Simulation summary

When LiFePb₂O₆ in R3, rhombohedral is calculated with r²SCAN (remark: doubtful: the run may have ended in a false, metastable or unconverged electronic or spin state), the formation energy from the elements is -1.33 eV atom⁻¹.
We ran HSE06 on Sc₃Ru₂Au in P4/mmm, tetragonal and found that its theoretical band gap is 0.00 eV.
We ran HSE06 on the (110) surface of HfZrAuAg in P4mm (9.8 Å film) (remark: doubtful: it includes the strain energy of another functional's geometry) and found that its γ_surf is 1.64 J m-2.
When CeNiAl₄ in Cmcm, orthorhombic is calculated with r²SCAN, the formation energy from the elements is -0.55 eV atom⁻¹.
When Zr5In in P-62m is calculated with r²SCAN+SOC, the near-Fermi-level density of states (DOS, window half-width ≈ 0.4 eV) is 0.909 states/eV per atom.
We ran GGA-PBEsol on the (100) surface of Y2Sb in I4/mmm (4.4 Å film) and found that its near-Fermi-level density of states (DOS, window half-width ≈ 0.2 eV) is 1.724 states/eV per atom.
We ran GGA-PBEsol on the (100) face of RbBaBr₃ in Pmmn, orthorhombic (7.3 Å thin film) and found that its ionization potential is 5.39 eV.
We ran r²SCAN+D3(BJ)-ATM on a Te(S) center (site 2 of 3) in V₅S₈ (pentavanadium octasulfide) in C2/m, monoclinic (substituted fraction x = 1/16) (remark: doubtful) and found that its ΔE_sub is 1.53 eV.
When the (112̄0) face of InAl₃P₃Sb in R3m, rhombohedral (4.1 Å thin film) is calculated with LDA, the electron affinity χ is 3.92 eV.
When YPo in Fm3̄m, cubic is calculated with r²SCAN, the lattice parameter a is 6.336 Å, the mass density is 7.777 g/cm^3, the ⟨dNN⟩ is 3.168 Å and the shortest interatomic distance d_min is 3.168 Å. Measurements on YPo (Fm-3m) find a = 6.251 Å (diffraction).
When Ti₂NbMo₃ in Amm2, orthorhombic is calculated with PET-OMat-S (machine-learned potential), the formation energy from the elements is -0.10 eV atom⁻¹.
When InGa₃As₄ in Amm2, orthorhombic is calculated with r²SCAN, the average volume per atom is 25.5 A^3/atom.